Computed values

chalcopyrite CuGaS2 [I-42d], -1.5% biaxial strain in the (001) plane | r2SCAN0 | computed VBM–CBM gap 3.17 eV [experiment: unstrained CuGaS2 (chalcopyrite, I-42d): band gap = 2.4 eV]
GaIn3As3Sb [Cm] | TPSSh | computed VBM–CBM gap 0.29 eV
KLi2SbS4 [I-42m], +4.5% shear strain between [110] and [001] | DFT-HSE06 | computed VBM–CBM gap 3.27 eV
GaIO6Pb [P312], +0.5% biaxial strain in the (0001) plane | DD-r2SCANH | computed VBM–CBM gap 3.97 eV
AuBiCaSr [F-43m] | HISS+SOC | computed VBM–CBM gap 0.30 eV
Mo2O8Zr [C2/c] | mTASK | computed VBM–CBM gap 3.90 eV
KScSeTe [P1] | DFT-PBEsol | computed VBM–CBM gap 0.91 eV
BaGa2Te4 [P4/nbm] | r2SCAN50 | computed VBM–CBM gap 3.26 eV
Ag2AsCuTe4 [I-4], -1% biaxial strain in the (110) plane | r2SCAN+D3(BJ)-ATM+SOC | computed VBM–CBM gap 0.00 eV
Al4N3P [P-43m], +2.25% biaxial strain in the (001) plane | N12-SX | computed VBM–CBM gap 0.43 eV
CaCu2 [Imma] | HISS | computed VBM–CBM gap 0.00 eV
MgPd5 [Cmmm], -1.2% biaxial strain in the (001) plane | rMS-RPBEl | computed VBM–CBM gap 0.00 eV
27R-CSi, +3% uniaxial strain along [1-100] | DFT-HSE06 | computed VBM–CBM gap 2.69 eV [experiment: unstrained CSi (4H, P63mc): band gap = 3.26 eV (300 K)]
C2Nb3P2Ta [P3m1] | HSE12+SOC | computed VBM–CBM gap 0.00 eV
Ga3PAsSb [P3m1] | DFT-HSE06 (remark: doubtful) | computed VBM–CBM gap 0.35 eV
Cd4SeTe3 [Pm], -1.5% biaxial strain in the (001) plane | DFT-HSE06 | computed VBM–CBM gap 1.29 eV